Calculated properties

Compound	Space group	System	Theory	Remark	Result	measured
Ni2GeO4	Fd-3m	at 2.5 GPa	HSE	-	maximum local spin moment 1.709 Bohr magnetons; median optical transition energy 11.48 eV	Ni2GeO4 (cubic, Fd-3m) at ambient pressure: ordered moment = 2.2 μB (for Ni, 4.2 K)
calcium titanate-type magnesium aluminum oxide	-	+2.4% (001) biaxial strain	r²SCAN	-	strain energy per atom 13.66 meV per atom; average in-plane stress (tensile positive) 10.64 GPa	-
orthorhombic SrSmNi₂O₅	Pmma	-	PBE+U	-	atomic volume 13 A^3/atom	-
cubic TaMoW₂	Fm-3m	-	HSEsol	doubtful	Fermi-surface average of vF 9.452 10⁵ m/s	-
monoclinic K₂In₂S₃Te	C2	+1% (010) biaxial strain	GGA-PBEsol	-	atomic volume 32 A^3/atom	-
tetragonal lanthanum arsenate	I4₁/amd	-3% (001) biaxial strain	GGA-PBEsol	-	atomic volume 14 A^3/atom	-
tetragonal URhSn₅	P4/mmm	-	DFT-LDA	-	total magnetic moment per atom 0.3 μB/atom	-
AuAgBr5	C2/m	-	rev-vdW-DF2	-	near-Fermi-level density of states (DOS, window half-width ≈ 0.2 eV) 0.417 states/eV per atom	-
tetragonal CaPt₂GaSn	P4/nmm	-	r²SCAN	-	D_calc 9.989 g cm⁻³; avg. NN distance rNN 2.732 Å; a 4.340 Å; unit cell dimension c 10.92 Å; average of the 5 shortest interatomic distances from the Sn site 2.647 Å	-
tetragonal Fe₅Pt₂PdNi₂	P4/mmm	-	SCAN+rVV10	-	near-Fermi-level density of states (DOS, window half-width ≈ 0.2 eV) 0.614 states/eV per atom; near-EF spin polarization -53.84 %; maximum local spin moment 3.142 Bohr magnetons	-
orthorhombic Fe₃CoPtNi₇	Pmm2	-	PET-OMat-S (machine-learned potential)	-	ΔEf -0.1 eV atom⁻¹	-
hexagonal In₃Sb₂Te	P6₃/mmc	-	r²SCAN	-	near-Fermi-level density of states (DOS, window half-width ≈ 0.4 eV) 0.422 states/eV per atom	-
tetragonal BaCaSn₂O₆	P4/mmm	-	rigid-ion Morse (force field)	-	atomic volume 13 A^3/atom	-
cubic chromium trichloride	Pm-3m	-	SevenNet-0 (machine-learned potential)	not the ground state	atomic volume 27 A^3/atom	CrCl3 (P3212): volume = 22.60 Å³/atom (diffraction)
MgPd3	Pmmn	at 3 GPa	r²SCAN	-	near-Fermi-level density of states (DOS, window half-width ≈ 0.2 eV) 0.661 states/eV per atom	-
trigonal Mo₃CoNi₂Si₃	P3m1	-	r²SCAN	-	ΔEf 0.1 eV atom⁻¹	-
Al7As5Sb2	R3m	-	GGA-PBEsol	-	atomic volume 25 A^3/atom	-
trigonal cadmium sulphide	P3m1	-	GW (G0W0@r2SCAN)	-	calculated energy gap 2.2 eV	CdS (phase not stated): band gap = 2.42 eV (direct, bulk)
orthorhombic Mo₂W₂PdPt₇	Pmm2	-0.75% (001) biaxial strain	GGA-PBEsol	-	atomic volume 15 A^3/atom	-
Li2CdSiSe4	Pmn21	-	r²SCAN	-	ΔEf -1.0 eV atom⁻¹	-
MnRu8Pt2Pd	Amm2	-	MACE-MPA-0 (machine-learned potential)	not the ground state	G_Hill 160.8 GPa; Hill-averaged Young's modulus 403.6 GPa; Hill-averaged Poisson ratio 0.255; polycrystalline longitudinal sound velocity 6.070 km/s; polycrystalline transverse sound velocity 3.483 km/s; θD from the mean sound velocity 475.7 K	-
tetragonal V₃Nb₂Al	P4/mmm	-	HSE	-	atomic volume 15 A^3/atom	-
Sr2Zr2N5	P4/mmm	-	SG4	-	C33 150.7 GPa; C44 49.11 GPa; Hill-averaged Poisson ratio 0.349; polycrystalline longitudinal sound velocity 5.846 km/s; polycrystalline transverse sound velocity 2.812 km/s; θD from the mean sound velocity 373.4 K	-
tetragonal NpNi₂Ge₂	P4/mmm	uniaxial [001] strain of +1.5%	HSE	-	calculated energy gap 0.0 eV	-